Computed values

According to r²SCAN, Sr8Ca8Y7BeRu8O48 (space group #1) has a bulk modulus B0 of 138 GPa.
According to r²SCAN, the NaCaBiMoO6 (101) surface (space group #4) has an E_surf of 0.6 J/m2.
When Dy(OH)3 (P63/m) is measured, the net moment is 1.37 μB/atom (along c, by magnetisation measurements, on a single crystal). At the r²SCAN+rVV10 level, hexagonal Dy(OH)3 (space group P63/m) (remark: 4f moments left out) shows a magnetization M of 0.0 Bohr magnetons per atom.
According to HSE06+D3, a neutral S vacancy in CaSnS2 (space group #11) has a net magnetic moment of the vacancy supercell relative to the pristine supercell of 0.00 Bohr magnetons.
According to r²SCAN, Ba5Pt2Ga2O5 (space group I4/mmm) has a formation enthalpy of -2.2 eV atom⁻¹.
At the r²SCAN level, Ni12Au7Ga4 (space group #12) (remark: the magnetic order is undecided) shows a maximum local moment m_max of 0.42 Bohr magnetons, a saturation magnetization of 0.14 T, a Fermi-level spin polarization magnitude of 40 % and a ferromagnetic stabilization energy relative to the lowest competing magnetic order of 0.0 meV per magnetic atom.
According to r²SCAN+rVV10, the half-Heusler HfIrSb (110) surface (space group #216) has a semilocal EA of 3.05 eV and an ionisation potential from a semi-local functional of 4.47 eV.
At the r²SCAN level, YCoAl (space group #74) shows an average volume per atom of 18 A^3/atom.
According to HSE06, ordered Sc0.25Ga0.75N (space group #31) has a calculated E_gap of 3.8 eV.
At the r²SCAN level, La2Tl (space group #187) shows an average volume per atom of 33 A^3/atom.
At the HSE06 level, scheelite-type RbReO4 shows a calculated direct band gap of 5.78 eV.
According to r²SCAN+rVV10, luzonite Ga0.75Al0.25As has an average volume per atom of 23 A^3/atom.
In the lab, BiAsO4 (P21/c) shows a volume of 13.35 Å³/atom (diffraction). At the PBEsol level, BiAsO4 (space group #14) shows an average volume per atom of 13 A^3/atom.
Experimentally, Cu3SbSe4 (I-42m) has a formation enthalpy of -178 kJ/mol (at 298 K, by electromotive force measurements). At the r²SCAN+rVV10 level, Cu3SbSe4 (space group #121) shows a formation enthalpy of -0.2 eV atom⁻¹.
At the HSE06 level, Hf3N4 (space group #220) shows an average volume per atom of 15 A^3/atom.
According to r²SCAN, Cu4Zn2InO8 (space group #139) has a bulk modulus B0 of 144 GPa.
At the r²SCAN level, Ni2Al5Ge (space group P21/m) shows a ρ of 4.68 g/cc, an energy above the lowest-energy combination of other phases of 71 meV per atom, an E_coh per atom of 4.23 eV atom⁻¹ and a total DOS at the Fermi energy of 0.24 per eV per atom.
According to r²SCAN+rVV10, the Mg2RhCuSb2 (101) surface (space group #122) has an E_surf of 1.3 J/m2.
According to the study of adsorption in the RPA (on RPBE's orbitals and structures), the L12 Pt3Sn (111) surface (sites: 2) has an E_top − E_other for CO (RPA, most favorable other site) of -0.05 eV.
According to r²SCAN, K5Na24 (space group #164) has a formation enthalpy of 0.0 eV atom⁻¹.
According to r²SCAN, ordered BeTe0.25Se0.75 (space group #31) has a shear modulus of 52 GPa and an elastic modulus of 126 GPa.
According to r²SCAN, the YZrNi2 (001) surface (space group #11) (NM calculation) has a vacuum work function of 2.4 eV.
According to r²SCAN, RhIrCu2B2 (space group #9) has a ρ of 10.68 g/cc, an energy above the lowest-energy combination of other phases of 25 meV per atom, an E_coh per atom of 5.68 eV atom⁻¹ and a total DOS at the Fermi energy of 0.20 per eV per atom.
According to HSE06, Cd12Zn3InNTe15 (space group #160) has an average volume per atom of 32 A^3/atom.